{"formula": "SnPd2Cu", "sg": "#123", "xc": "r2SCAN meta-GGA", "θD from the mean sound velocity [K]": 289.6}
{"formula": "ZrTiCo2", "sg": "#225", "case": "biaxial ε∥ = -0.8%, (111) plane", "xc": "PBEsol+DMFT", "calculated VBM–CBM gap [eV]": 0.00}
{"formula": "Na3Sc3Ga2N6", "sg": "#174", "case": "biaxial ε∥ = -0.8%, (0001) plane", "xc": "DFT (PBEsol)", "volume [A^3/atom]": 13.0}
{"formula": "USbTe", "sg": "#129", "xc": "DFT-LDA", "magnetic moment per atom [μB per atom]": 0.81, "experiment": "saturation moment per atom 0.64 μB (5 K, spontaneous moment from easy-axis magnetisation)"}
{"formula": "UIr3B2", "sg": "#191", "case": "+1.5% [0001] uniaxial strain", "xc": "r2SCAN meta-GGA", "volume [A^3/atom]": 13.6, "experiment": "unstrained UIr3B2 (P6/mmm): volume 13.24 Å³/atom (diffraction)"}
{"formula": "USiO4", "sg": "#141", "xc": "HSE06 hybrid DFT", "magnetic moment per atom [μB per atom]": 0.33}
{"formula": "Ta2W3N5", "sg": "#38", "case": "biaxial ε∥ = -1%, (001) plane", "xc": "PET-OMat-S (machine-learned potential)", "energy relative to the unstrained structure [meV atom⁻¹]": 4.515, "average in-plane normal stress (+ tensile, − compressive) [GPa]": -7.049}
{"formula": "VMnFeMg", "sg": "F-43m", "xc": "MACE-MPA-0 (machine-learned potential)", "volume [A^3/atom]": 13.1}
{"formula": "Na2Li2SrP2", "sg": "#166", "xc": "DFT-LDA", "direction-averaged hole mass mh (harmonic mean) [m₀]": 0.414}
{"formula": "PbGe4", "sg": "#166", "case": "at the lattice parameters of SnGe4", "xc": "HSE06 hybrid DFT", "calculated VBM–CBM gap [eV]": 0.00}
{"formula": "HfZrTa2NbC5", "sg": "#44", "case": "biaxial ε∥ = -3%, (001) plane", "xc": "DFT-LDA", "near-Fermi-level density of states (DOS, window half-width ≈ 0.2 eV) [states/eV per atom]": 0.313}
{"formula": "Zr2TiS3Se3", "sg": "#146", "case": "-0.5% [11-20] uniaxial strain", "xc": "r2SCAN0", "calculated smallest direct gap [eV]": 2.364}
{"formula": "C18H12N4", "sg": "#2", "xc": "HISS", "average electron effective mass [m₀]": 1.61}
{"formula": "ThBi", "sg": "#166", "xc": "HSE06 hybrid DFT", "near-Fermi-level density of states (DOS, window half-width ≈ 0.2 eV) [states/eV per atom]": 0.770, "mean Fermi velocity ⟨vF⟩ [10⁵ m/s]": 7.024}
{"formula": "CdI3", "sg": "#5", "case": "biaxial ε∥ = +1.6%, (100) plane", "xc": "r2SCAN meta-GGA", "d_max from I to its first coordination shell [angstrom]": 2.937, "strain component in the direction normal to (100) [%]": -0.210}
{"formula": "HfTiMoS6", "sg": "R3", "xc": "DFT (PBEsol)", "remark": "doubtful: it includes the strain energy of another functional's geometry", "ΔHf [eV/atom]": -1.22}
{"formula": "La3BiSe2", "sg": "#164", "case": "biaxial ε∥ = +1%, (0001) plane", "xc": "r2SCAN meta-GGA", "unit-cell edge length a [angstrom]": 4.502, "lattice parameter c [angstrom]": 10.72, "density [g/cm^3]": 6.914, "⟨dNN⟩ [angstrom]": 3.129, "shortest Bi–neighbor distance in the first coordination shell [angstrom]": 3.264, "d_max from Bi to its first coordination shell [angstrom]": 3.264}
{"formula": "Pd4In", "sg": "#74", "xc": "r2SCAN+rVV10", "volume [A^3/atom]": 15.8}
{"formula": "Ti2CoSb", "sg": "#11", "xc": "r2SCAN meta-GGA", "bulk modulus B [GPa]": 125}
{"formula": "rock-salt RbF", "sg": "#225", "case": "-1% [001] uniaxial strain", "xc": "r2SCAN meta-GGA", "remark": "doubtful", "direction-averaged hole mass mh (harmonic mean) [m₀]": 2.662}
{"formula": "zinc-blende SiGe", "case": "+2% strain along [001], no Poisson relaxation", "xc": "r2SCAN meta-GGA", "direction-averaged hole mass mh (harmonic mean) [m₀]": 0.153, "energy relative to the unstrained structure [meV atom⁻¹]": 3.693, "applied uniaxial stress (σ > 0 for tension) [GPa]": 2.898}
{"formula": "Tl3TeO3F3", "sg": "R3", "xc": "DFT (PBEsol)", "remark": "doubtful", "direction-averaged hole mass mh (harmonic mean) [m₀]": 3.739}
{"formula": "La5ScSb6", "sg": "#12", "xc": "OFR2", "near-Fermi-level density of states (DOS, window half-width ≈ 0.4 eV) [states/eV per atom]": 0.158}
{"formula": "Cr4GeC2As", "sg": "#187", "xc": "HSE06 hybrid DFT", "remark": "doubtful", "ΔHf [eV/atom]": 0.05}